hexagonal FeF3 (space group P6/mmm) / r2SCAN meta-GGA / volume: 15 Å³/atom; vs observed: FeF3 (R-3c): volume = 12.98 Å³/atom (diffraction)
TeO3 (space group R-3c), (21-31) surface / r2SCAN meta-GGA / ionization energy: 6.3 eV
tetragonal AuMg (space group I41/amd) / r2SCAN meta-GGA / shear modulus: 36 GPa / Young's modulus: 96 GPa
triclinic Li3WO5H (space group P-1), compare: mixture / DFT-LDA / volume in LDA: 8.55 Å³ per atom / formation energy in LDA: -2.308 eV per atom